First-principles data

## NaSe [R3m]
vdW-DF2 results
mean atomic volume: 27.2 Å³ per atom

## TaNbCo6 [Fm-3m, no. 225], (110) biaxial strain, ε = +3%
vdW-DF-cx results
mean atomic volume: 12.1 Å³ per atom

## Nb2W5 [R-3m]
AM05 results
mean atomic volume: 16.0 Å³ per atom

## PdGaO2 [R-3m, no. 166]
SevenNet-0 (machine-learned potential) results
mean atomic volume: 11.7 Å³ per atom

## Cu2STe [P-4m2], +0.8% biaxial strain in the (100) plane
r²SCAN-L results
mean atomic volume: 21.1 Å³ per atom

## Zr3Si4C7 [R3m, no. 160]
PBEsol results
mean atomic volume: 12.7 Å³ per atom

## LiCd2GaS4 [I-42m], +3% biaxial strain in the (001) plane
PET-OMat-S (machine-learned potential) results
mean atomic volume: 23.8 Å³ per atom

## SrBi2ZrO6 [R3, no. 146]
PBEsol results
mean atomic volume: 15.5 Å³ per atom

## Ga2SSe2 [Imm2]
r2SCAN results
mean atomic volume: 24.3 Å³ per atom

## Nb2H [C2/m, no. 12]
N12 results
mean atomic volume: 12.5 Å³ per atom

## PbSiO4 [I-4, no. 82]
HSE06 results
mean atomic volume: 18.6 Å³ per atom

## ZnTe [R-3m, no. 166]
r²SCAN+D4 results
mean atomic volume: 28.2 Å³ per atom
measured: ZnTe (F-43m): volume = 28.08 Å³/atom (diffraction)